Compound & Space group & System & Method & Longitudinal wave velocity of the polycrystalline aggregate [km/s] & Isotropic aggregate V_S [km/s] & Elastic Debye temperature θ_D [K] & experimental value \\
\hline
BaPbZr2O6 & Fm-3m, no. 225 & - & MACE-MPA-0+D3(BJ) (machine-learned potential) & 6.284 & 3.471 & 467.9 & - \\
half-Heusler yttrium platinum bismuth & - & - & MACE-MPA-0 (machine-learned potential) & 3.518 & 1.800 & 204.0 & Debye temperature = 222 K (single crystal, calorimetric, relaxation calorimetry) \\
hexagonal diamond Si & P63/mmc & - & PBE & 8.661 & 5.208 & 627.3 & Si (Fd-3m): longitudinal speed of sound = 8.4 km/s (298 K), transverse speed of sound = 5.34 km/s; Si (cubic, Fd-3m): Debye temperature = 645 K (single crystal) \\
AgS3 & Im-3m, no. 229 & - & PET-OMat-S (machine-learned potential) & 4.582 & 2.432 & 311.9 & - \\
cubic dimagnesium stannide & - & at the lattice parameters of Mg2Pb & AM05 & 4.452 & 2.679 & 293.8 & unstrained Mg2Sn (Fm-3m): Debye temperature = 240 K \\
wurtzite Si0.5Ge0.5 & P63mc, no. 186 & - & r2SCAN+rVV10 & 6.580 & 4.009 & 476.7 & - \\
ordered CdTe0.75Se0.25 & P-43m, no. 215 & - & Stillinger-Weber (force field) & 3.566 & 1.939 & 202.2 & - \\
face-centered cubic palladium & - & - & GFN1-xTB (tight binding) & 3.791 & 0.857 & 116.1 & longitudinal speed of sound = 4540 m/s (fcc, 293 K), transverse speed of sound = 1.958 km/s (298 K, quasi-isotropic), Debye temperature = 275 K (fcc, calorimetric, approximate) \\
Sn3As4 & P-43m & - & PET-OMat-S (machine-learned potential) & 3.304 & 1.950 & 209.2 & - \\
GeC (germanium carbide) & F-43m, no. 216 & at the lattice parameters of SiC & r²SCAN & 9.233 & 5.217 & 793.4 & - \\
W3Pt & Pm-3m, no. 221 & at the lattice parameters of Ni3Pt & MACE-MPA-0 (machine-learned potential) & 6.315 & 2.668 & 390.0 & - \\
AuGe2 & Fm-3m & - & PET-MAD-S 1.6 (machine-learned potential) & 3.579 & 1.300 & 160.6 & - \\